Calculated properties

crystal; symmetry; system; functional; remark; volume [Å³/atom]; lab value
Ag3CuNi2Sn2; P-4m2; -1.6% biaxial strain in the (001) plane; GGA-PBEsol; -; 15.3; -
PtPd2NiGe4; Pm; -3% biaxial strain in the (001) plane; AM05; -; 15.0; -
ZrNb3Si2Ge2; Pmm2; -; GGA-PBEsol; -; 16.5; -
wurtzite gallium(III) phosphide; -; (0001) in-plane biaxial strain of +2%; PBE+D2; -; 20.5; unstrained GaP (F-43m): volume 20.24 Å³/atom (diffraction)
aktashite (Cu6Hg3As4S12); -; uniaxially strained by +1.5% along [0001]; GGA-PBE; -; 21.4; unstrained Cu6Hg3As4S12 (R3): volume 20.31 Å³/atom (diffraction)
tetragonal Sr2RuNbO6; I4/m; (001) in-plane biaxial strain of -4.5%; SevenNet-l3i5 (machine-learned potential); -; 12.4; -
orthorhombic zirconium ruthenium phosphide; -; uniaxially strained by +1% along [001]; PET-MAD-S 1.6 (machine-learned potential); -; 15.4; -
trigonal Sc2InN3; P-3m1; pressure: 1.5 GPa; MS2; -; 11.8; -
alpha-RhBi2; -; (001) in-plane biaxial strain of +3%; GGA-PBEsol; -; 25.0; unstrained RhBi2 (P21/c): volume 24.14 Å³/atom (diffraction)
demicheleite-(Br) (bismuth sulfide bromide); -; (010) in-plane biaxial strain of -1%; PBE+D3(BJ); -; 26.4; unstrained BiSBr (Pnma): volume 26.00 Å³/atom (diffraction)
orthorhombic MgZnF4; Cmmm; -; GGA-PBE; -; 12.0; -
trigonal TiMoCN; P3m1; -; GGA-PBE; -; 10.3; -
Fe2SeTe; Pmmn; -0.8% uniaxial strain along [001]; SevenNet-0 (machine-learned potential); doubtful: it relaxed to a cell whose proportions differ from the given one's by over 8%; 16.7; -
monoclinic Ga7AlP3As5; Cm; uniaxially strained by -3% along [001]; GGA-PBE; -; 22.2; -
cubic LiAg2Bi; Fm-3m; -; GGA-PBEsol; -; 19.7; -
BaCaTi2O6; R3m; -; GGA-PBEsol; -; 12.2; -